Calculated properties

Formula & Symmetry & Functional & Magnetic moment per atom [μB per atom] & measured \\
\hline
MnCoGe & #46 & r2SCAN & 1.45 & MnCoGe (Pnma): net moment 1.29 μB/atom \\